Bi$_{2}$Te in P$\bar{3}$m1, -0.75% (0001) biaxial strain
functional: PBE+D3
theoretical energy gap: 0.00 eV

Al$_{2}$CS in P3m1
functional: GW (G₀W₀@LDA)
theoretical energy gap: 2.41 eV

AgCo$_{2}$Ni in Pmm2
functional: vdW-DF-C09
theoretical energy gap: 0.00 eV

Hf2ZrTiSe8 in P-42m
functional: TASK
theoretical energy gap: 0.77 eV

Ge$_{3}$Si$_{5}$ in Cmm2, uniaxial ε_[010] = +1.6%, ε$_{⊥}$ = 0
functional: GW (G₀W₀@PBEsol)
theoretical energy gap: 0.74 eV

LiCaAlP2 in Pmmm, -1.5% biaxial strain in the (001) plane
functional: PBE
theoretical energy gap: 0.00 eV

In2PAs in P3m1
functional: HSE06
theoretical energy gap: 0.76 eV

Pb$_{2}$SnTiO$_{6}$ in P4/mmm
functional: PBE
theoretical energy gap: 2.32 eV

RhCo$_{3}$Ni$_{4}$Al$_{8}$ in P4/mmm, under +2.25% shear between [110] and [001]
functional: PBEsol
theoretical energy gap: 0.00 eV

LiCu$_{2}$SbI$_{6}$ in P4/m
functional: HSE06
theoretical energy gap: 0.43 eV

Mg$_{8}$S$_{7}$Se in P3m1, -1% strain applied along the [1$\bar{1}$00] axis
functional: HSE06@PBE
theoretical energy gap: 3.48 eV

MgCdSn2O6 in R3
functional: MS2
theoretical energy gap: 1.83 eV

RuNiAl$_{2}$ in P4/mmm, -0.8% strain applied along the [001] axis
functional: RPBE
theoretical energy gap: 0.00 eV

GaAl$_{2}$BP$_{4}$ in Cm
functional: HSE06@PBE
theoretical energy gap: 0.96 eV

Sr2ZrTiO6 in P4/mmm
functional: PBE
theoretical energy gap: 1.83 eV

HfWO$_{5}$ in Pmc2$_{1}$
functional: r2SCAN
theoretical energy gap: 2.53 eV

MgSc$_{2}$Se$_{4}$ in Fd$\bar{3}$m, at the lattice parameters of MgSc$_{2}$S$_{4}$
functional: PBE
theoretical energy gap: 0.72 eV
experiment: unstrained MgSc2Se4 (Fd-3m): band gap = 2.3 eV (powder, optical absorption)

BiSbS$_{3}$ in R3m
functional: HSE06@PBE
theoretical energy gap: 0.81 eV

NaLaZr2O6 in P4/mmm, at 12 GPa
functional: PBE
theoretical energy gap: 3.30 eV

SiC in P3m1
functional: GW (G₀W₀@PBE)
theoretical energy gap: 2.60 eV
experiment: SiC (4H, P63mc): band gap = 3.26 eV (indirect)

SnSiO4 in C2, -3% biaxial strain in the (100) plane
functional: HSE06@PBE
theoretical energy gap: 4.68 eV

AlB$_{3}$N$_{4}$ in P$\bar{4}$3m
functional: rSCAN
theoretical energy gap: 4.19 eV

CuMnSb in I$\bar{4}$m2, +2.25% (110) biaxial strain
functional: PBEsol
theoretical energy gap: 0.00 eV
experiment: unstrained CuMnSb (F-43m): band gap = 0 eV (a metal, no gap)

Rb$_{3}$Cl$_{2}$Br in P$\bar{3}$m1
functional: optB88-vdW
theoretical energy gap: 4.60 eV